Computed values

## MgV2S6 [C2/m, #12]
HLE17 results
calculated band gap Eg: 0.81 eV

## Ga3NP2 [I-4m2, #119], -1% [001] uniaxial strain
r2SCAN results
calculated band gap Eg: 0.68 eV

## SnMgSe2 [P63mc]
HSE06 results
calculated band gap Eg: 1.47 eV

## SiO2 [C2221]
optB88-vdW results
calculated band gap Eg: 5.53 eV
experiment: SiO2 (phase not stated): band gap 9.0 eV (indirect)

## WN2 [Fd-3m, #227]
r2SCAN results
calculated band gap Eg: 0.96 eV

## CdHg2SeTe2 [I-4m2, #119]
HSEsol results
calculated band gap Eg: 0.21 eV

## ordered K0.5Rb0.5GaTe2 [I422, #97]
r²SCANh results
calculated band gap Eg: 1.63 eV

## ordered GaP0.8Sb0.2 [Cm, #8]
TASK results
calculated band gap Eg: 1.53 eV

## NaNO3 [R32]
r²SCAN0 results
calculated band gap Eg: 6.13 eV

## fluorite-type CoSi2 [Fm-3m, #225], (001) in-plane biaxial strain of +2%
AM05 results
calculated band gap Eg: 0.00 eV

## Mg4As2O [I4/mmm, #139]
TPSS results
calculated band gap Eg: 1.22 eV

## ZrNbSiC [P-6m2, #187], lattice parameters set to ZrNbAlC values
HISS results
calculated band gap Eg: 0.00 eV

## MnSn2 [P4/mmm]
WC results
remark: not the ground state
calculated band gap Eg: 0.00 eV

## AgHfNbO5 [C2/c, #15]
HSE06 results
calculated band gap Eg: 3.85 eV

## LiCu3 [Pmm2, #25]
HISS results
calculated band gap Eg: 0.00 eV

## Zn3SSe2 [Cc, #9]
HSE06 results
calculated band gap Eg: 2.69 eV

## Sc3Ru2Au [P4/mmm, #123]
r²SCAN+rVV10 results
calculated band gap Eg: 0.00 eV

## Sn2Cd3STe4 [R3m]
HSE06 results
calculated band gap Eg: 0.66 eV

## ordered Ge0.2Si0.8 [C2/m, #12]
GLLB-SC results
calculated band gap Eg: 0.97 eV
experiment: Ge0.2Si0.8 (alloy, amorphous): optical gap 1.62 eV (film, hydrogenated (a-Si1-xGex:H), glow discharge)

## MgGa2Se4 [P-42m, #111]
PBEsol results
calculated band gap Eg: 1.21 eV
experiment: MgGa2Se4 (defect chalcopyrite-like, tetragonal, I-4): band gap 2.96 eV (powder, 300 K, UV-Vis-NIR diffuse reflectance)

## C3BrN [P2_1/m, #11]
HSE06+D3 results
calculated band gap Eg: 4.88 eV

## rutile-type CrO2
SCAN results
remark: not the ground state
calculated band gap Eg: 0.00 eV

## Ba2TiSnS6 [Fm-3m]
PBEsol+DMFT results
calculated band gap Eg: 0.00 eV

## CdI2-type SiS2 [P-3m1], -0.5% uniaxial strain along [11-20]
rev-vdW-DF2 results
calculated band gap Eg: 1.27 eV

## Pb2ZnSnS4 [Pmm2, #25]
HISS results
calculated band gap Eg: 0.19 eV

## 1T-PdSe2, +2% [0001] uniaxial strain
HSE06 results
calculated band gap Eg: 0.00 eV
experiment: unstrained PdSe2 (layered pentagonal, Pbca): band gap 0.49 eV (300 K, photoconductor spectral response)

## In2B5N6P [R3m], on the lattice of Ga2B5N6P
HSE12s results
calculated band gap Eg: 0.00 eV

## Sr2CuZn [R3m, #160], lattice parameters set to Sr2PtZn values
HSE06 results
calculated band gap Eg: 0.00 eV

## SrCdAsI [R-3m, #166]
HISS results
calculated band gap Eg: 1.74 eV

## Ba2ScBiO6 [R-3, #148], (0001) in-plane biaxial strain of +2%
mBEEF results
calculated band gap Eg: 1.99 eV

## Pd2In3 [P-3m1, #164], -1.2% [0001] uniaxial strain
HSE06 results
calculated band gap Eg: 0.00 eV

## Rb2Na4Ag2S3O [Pm]
HSE06 results
calculated band gap Eg: 2.96 eV